Within GGA-PBEsol, c-BP (ε_[110] = +1%, uniaxial) is found to have a mean atomic volume of 11.6 Å³/atom. Experiment gives unstrained BP (F-43m) a volume of 11.77 Å³/atom (diffraction). Within PET-MAD-S 1.6 (machine-learned potential), rhombohedral N2 Sc2 Ti1 (space group R-3m) is found to have a lowest Γ-point phonon frequency excluding acoustic modes (imaginary reported as negative) of 149.5 cm⁻¹.